DFT results

Within GGA-PBE, ScCdInO4 (space group R3m) is found to have a volume of 14.3 Å^3/atom.
NbP (space group I4_1md) was studied in GGA-PBEsol, where its volume equals 15.5 Å^3/atom.
Within r2SCAN meta-GGA, fluorite-type PtSn2 is found to have an electronic density of states near the Fermi level (within about 0.2 eV) of 0.314 states/eV per atom and a ⟨v_F⟩ of 9.351 10⁵ m/s.
TaMo3S7Te (space group Cm) (-1.5% biaxial strain in the (100) plane) was studied in r2SCAN+D3(BJ) (remark: doubtful), where its electronic density of states near the Fermi level (within about 0.4 eV) equals 0.253 states/eV per atom.
ordered Cd0.5Zn0.5S0.5Se0.5 (space group R3m) (same cell size and shape as HgZnSSe) was studied in PET-OMAD-S (machine-learned potential), where its bulk modulus K equals 58 GPa.
Ru3Co (space group Pmm2) was studied in vdW-DF2 (remark: doubtful), where its ⟨v_F⟩ equals 3.335 10⁵ m/s.
Within Stillinger-Weber (force field), ordered Hg0.5Cd0.5Se0.5Te0.5 (space group Pmm2) (-3% isotropic strain within the (010) plane) is found to have a volume of 29.7 Å^3/atom.
GaVO4 (space group Pmc2_1) (-1% isotropic strain within the (001) plane) was studied in GGA-PBE, where its lattice parameter along the a axis equals 2.855 Å, its b lattice parameter equals 4.844 Å, its unit-cell edge length c equals 9.854 Å, its theoretical density equals 4.501 g/cm3, its mean nearest-neighbour distance equals 1.870 Å and its shortest O–neighbor distance in the first coordination shell equals 1.811 Å.
W2MoCrC4 (space group Pmm2) was studied in GGA-PBEsol, where its volume equals 9.8 Å^3/atom.
Within PBE+D3(BJ), CdPTe3 (space group C2/m) (-0.75% [100] uniaxial strain) (remark: doubtful) is found to have a m_h* (harmonic average over directions) of 0.417 m0.
Within r2SCAN+D3(BJ), Hg2TeO3 (space group Pma2) (at a pressure of 1.5 GPa) is found to have a lattice parameter along the a axis of 11.15 Å, a b lattice parameter of 5.784 Å, a unit-cell edge length c of 3.407 Å, a theoretical density of 8.719 g/cm3, a mean nearest-neighbour distance of 2.005 Å and a shortest O–neighbor distance in the first coordination shell of 1.875 Å. Experimentally, Hg2TeO3 (Pma2) has a = 10.576, b = 5.958, c = 3.749 Å (diffraction, on the paper's own axes). Experimentally, Hg2TeO3 (magnolite, Pma2) at ambient pressure has a density of 8.108 g/cm³ (calculated from X-ray cell).
Within HSE06@PBE, ordered SnS0.6Se1.4 (space group Cm) (+3.6% shear deformation between [010] and [100]) is found to have a calculated band gap of 1.11 eV.
Within GGA-PBEsol, SbGaP2 (space group P3m1) is found to have a theoretical density of 4.400 g/cm3, a mean nearest-neighbour distance of 2.447 Å, a lattice parameter along the a axis of 3.810 Å, a unit-cell edge length c of 15.22 Å and a mean bond length between the Sb site and its 4 nearest neighbours of 2.714 Å.
MgS (space group P6_3mc) was studied in PW91, where its volume equals 23.7 Å^3/atom. Measurements on MgS (Fm-3m) find a volume of 17.61 Å³/atom (diffraction).
Within GGA-PBEsol, Cs2PtC2 (space group P-3m1) (+4.5% [0001] uniaxial strain) is found to have a softest optical mode frequency at q = 0 (negative if unstable) of 28.30 cm-1, a one-third of the trace of the high-frequency dielectric tensor of 5.684 and a static refractive index n(0) averaged over directions of 2.384.
Within SevenNet-0 (machine-learned potential), BaCuGaP2 (space group I-4m2) (uniaxial [100] strain of +1%, laterally clamped) is found to have an E_strained − E_unstrained of 0.621 meV atom⁻¹ and a uniaxial stress σ (positive in tension) of 0.932 GPa.